In₂Ga₃AlAs₆ (#8) by DFT (LDA) => ΔHf -0.3 eV per atom
α-LiAlO2 (R-3m) by DFT-r2SCAN (remark: doubtful: it includes the strain energy of another functional's geometry) => ΔHf -2.9 eV per atom [observed: LiAlO2 (P41212): formation enthalpy -1190 kJ/mol (298 K, Kubaschewski's thermochemical tables)]
Y₂ScAlN₄ (#8) by DFT-PBE => ΔHf -1.4 eV per atom
FeRu (P4/mmm) by MACE-MPA-0 (machine-learned potential) => ΔHf 0.2 eV per atom
MgZnCd₂O₄ (#6) by DFT-PBEsol => ΔHf -1.6 eV per atom
WIr₃O₈ (#148) by revPBE (remark: doubtful: it includes the strain energy of another functional's geometry) => ΔHf -0.8 eV per atom
ReWMo2P4I4 (Pm) by rev-vdW-DF2 => ΔHf -0.1 eV per atom
NiZnInSb (P3m1) by DFT-PBE => ΔHf -0.1 eV per atom
Sc4In3AlN8 (Cm) by r²SCAN+rVV10 (remark: doubtful: it includes the strain energy of another functional's geometry) => ΔHf -1.3 eV per atom
Zn₃Al₂S₆ (#146) by SCAN (remark: doubtful: it includes the strain energy of another functional's geometry) => ΔHf -1.1 eV per atom
BiTaSe₄ (#8) by PBE+D3(BJ) => ΔHf -0.4 eV per atom
Sc₂TaNbO₈ (#82) by DFT-PBEsol (remark: doubtful: it includes the strain energy of another functional's geometry) => ΔHf -3.2 eV per atom
Cd3Br4Cl2 (P-1), sheet, 1 layer by r²SCAN+D3(BJ) => ΔHf -1.2 eV per atom
RuCo2NiSi8 (Cm) by WC (remark: doubtful: it includes the strain energy of another functional's geometry) => ΔHf -0.5 eV per atom
SnSiO4 (P21) by MS2 (remark: doubtful: it includes the strain energy of another functional's geometry) => ΔHf -2.2 eV per atom
Be₂Cd₄ZnHgSe₈ (#8) by PW91 (remark: doubtful: it includes the strain energy of another functional's geometry) => ΔHf -0.6 eV per atom
wurtzite magnesium telluride by DFT (LDA) (remark: doubtful: it includes the strain energy of another functional's geometry) => ΔHf -0.8 eV per atom [observed: formation enthalpy -1.084 eV/atom (wurtzite, 298 K)]
Ga₃Al₂As₅ (#8) by PET-OMAD-S (machine-learned potential) => ΔHf -0.4 eV per atom
LiAlSi (#129) by RPBE+D3 => ΔHf -0.2 eV per atom
SnSiGeO₆ (#1) by PBE+D2 (remark: doubtful: it includes the strain energy of another functional's geometry) => ΔHf -1.9 eV per atom
Mo₃ReS₈, ultrathin sheet by PET-OMat-S (machine-learned potential) (remark: doubtful) => ΔHf -0.8 eV per atom
Re₃S₄Cl (#2) by PBE+D3(BJ) => ΔHf -0.7 eV per atom
CdHgZn2Se2S2 (Pm) by revTPSS (remark: doubtful: it includes the strain energy of another functional's geometry) => ΔHf -0.5 eV per atom
ZnS (zinc(II) sulfide) (#136) by PBE+D3(BJ) (remark: doubtful: it includes the strain energy of another functional's geometry) => ΔHf -0.8 eV per atom [observed: ZnS (F-43m): formation enthalpy -206 kJ/mol, or -1.07 eV/atom (298 K, thermochemical tables)]